crystal; symmetry; system; experiment; theory; remark; result
HgSc2Se4; P-42m; on the lattice of HgGa2Se4; -; PET-OMat-S (machine-learned potential); -; min. optical phonon freq. at Γ (imag. as negative) 16.43 cm-1
TiAuIn2; P4/mmm; -; -; optB88-vdW; without LO-TO splitting; ω_max(Γ) 206 cm-1
Li2HgSiSe4; I-42m, no. 121; -; -; PBEsol; -; "elastic tensor component C13 28.54 GPa; elastic tensor component C33 43.89 GPa; elastic tensor component C44 13.86 GPa; ν_VRH 0.333; longitudinal sound speed in the polycrystalline material 3.380 km/s; transverse sound velocity vt of the polycrystalline aggregate 1.692 km/s"
Pd3Mg; R-3m, no. 166; -; -; PBEsol; -; "density of states within about 0.4 eV of the Fermi energy 0.835 states/eV per atom; maximum zone-centre phonon frequency ω_max of the modelled cell 267.6 cm-1"
spinel ZnGa2O4; Fd-3m; -1.5% uniaxial strain along [111]; -; PBEsol; -; volume 10.3 A^3/atom
ScLa2Al2; Cmmm, no. 65; -; -; vdW-DF-C09; -; ΔEf -0.21 eV atom⁻¹
Cs2SrRuO6; Fm-3m; -; -; LDA; -; "ν_VRH 0.288; longitudinal sound speed in the polycrystalline material 5.051 km/s; transverse sound velocity vt of the polycrystalline aggregate 2.756 km/s; Debye temperature from elastic constants 365.1 K"
AuGa5Te8; P-42m; -; -; PBEsol; doubtful; "phonon thermal conductivity along the c-axis at room temperature 0.996 W m-1 K-1; mean κ_lat of the monoisotopic crystal at room temperature 1.720 W m-1 K-1"
Na3VO8; I-42m; -; -; HSE06; -; calculated energy gap 3.03 eV
SrAuNiZn; R3m; -; -; LDA; doubtful: it includes the strain energy of another functional's geometry; ΔEf -0.28 eV atom⁻¹
Hf2Sn; I4/mmm, no. 139; -; -; HSE06; -; "density of states within about 0.2 eV of the Fermi energy 0.295 states/eV per atom; average band velocity magnitude at EF 4.433 10⁵ m/s"
TaWN2; Pmc21, no. 26; -; -; OFR2; -; volume 12.3 A^3/atom
3R-niobium(IV) selenide; R3m, no. 160; -; NbSe2 (P63/mmc): band gap = 0 eV (a metal, no gap); rVV10; -; calculated energy gap 0.00 eV
B2 TiCo; Pm-3m; +2.25% shear strain between [001] and [110]; -; PBEsol; -; "density of states within about 0.2 eV of the Fermi energy 1.060 states/eV per atom; average band velocity magnitude at EF 3.187 10⁵ m/s; DOS spin polarization near EF 18.82 %; largest local spin magnetic moment μ_spin 0.822 μ_B; ΔE vs. the undeformed cell 1.426 meV per atom; shear component of the stress tensor 1.568 GPa"
CsScSSe; R3m, no. 160; -; -; BLYP; -; volume 29.7 A^3/atom
open-framework elemental silicon (Si24); -; uniaxially strained by -0.8% along [010]; -; SevenNet-l3i5 (machine-learned potential); -; "ΔE vs. the undeformed cell 0.536 meV per atom; applied uniaxial stress (σ > 0 for tension) -0.974 GPa"
MoGeC2; P3m1, no. 156; at the lattice parameters of MoSiC2; -; r2SCAN; -; density of states within about 0.2 eV of the Fermi energy 0.387 states/eV per atom
GaAl2Sb3; Imm2; -; -; LDA; -; volume 28.2 A^3/atom
NaAg2AlF6; R-3, no. 148; -; -; r2SCAN+rVV10; -; volume 12.1 A^3/atom
ScCuS2; P3m1, no. 156; -; -; PET-MAD-S 1.6 (machine-learned potential); -; min. optical phonon freq. at Γ (imag. as negative) 101.0 cm-1
Rb2TlInO4; P2/m, no. 10; -1% biaxial strain parallel to (010); -; r2SCAN+D3(BJ)-ATM; -; "min. optical phonon freq. at Γ (imag. as negative) 77.93 cm-1; orientationally averaged electronic relative permittivity εr,∞ 4.195; long-wavelength refractive index n∞ averaged over polarisation directions 2.048"
Pt2Ge; I4/mmm; on the lattice of Pt2Si; -; HSE12; -; calculated energy gap 0.00 eV
Hf2Nb5; R-3m, no. 166; -; -; HSE06; -; ΔEf 0.12 eV atom⁻¹
BaBeSi; Pnma; -; -; PET-OMAD-S (machine-learned potential); -; "shear modulus (VRH average) 22.11 GPa; Hill-averaged Young's modulus 55.92 GPa; ν_VRH 0.264; longitudinal sound speed in the polycrystalline material 4.192 km/s; transverse sound velocity vt of the polycrystalline aggregate 2.373 km/s; Debye temperature from elastic constants 270.2 K"
Ga2AlIn2As5; R3m, no. 160; -; -; PET-OMat-S (machine-learned potential); -; "elastic tensor component C44 28.22 GPa; ν_VRH 0.258; Vickers hardness HV from an empirical formula 4.770 GPa; longitudinal sound speed in the polycrystalline material 4.438 km/s; transverse sound velocity vt of the polycrystalline aggregate 2.536 km/s; Debye temperature from elastic constants 283.0 K"
NbWS4; Amm2, no. 38; -; -; r2SCAN+rVV10; -; density of states within about 0.2 eV of the Fermi energy 0.427 states/eV per atom
MgHfAg2; Fm-3m, no. 225; -; -; WC; -; "density of states within about 0.2 eV of the Fermi energy 0.493 states/eV per atom; average band velocity magnitude at EF 5.494 10⁵ m/s"
Zr3Sc3Ru2Au4; I4/mmm, no. 139; -; -; HSE06; -; calculated energy gap 0.00 eV
Ti2WZn; Fm-3m, no. 225; -; -; PBEsol; without LO-TO splitting; ω_max(Γ) 250 cm-1
hexagonal Ga2S3; P61; +2% biaxial strain in the (0001) plane, other dimensions held; unstrained Ga2S3 (Cc): highest zone-centre phonon = 411 cm⁻¹ (powder, infrared spectroscopy); r2SCAN; without LO-TO splitting; ω_max(Γ) 401 cm-1
Mo2WB2; P4/mbm, no. 127; -; -; HSE06; -; calculated energy gap 0.00 eV
SrMgAuGa; R3m, no. 160; -; -; HSE12; -; density of states within about 0.2 eV of the Fermi energy 0.426 states/eV per atom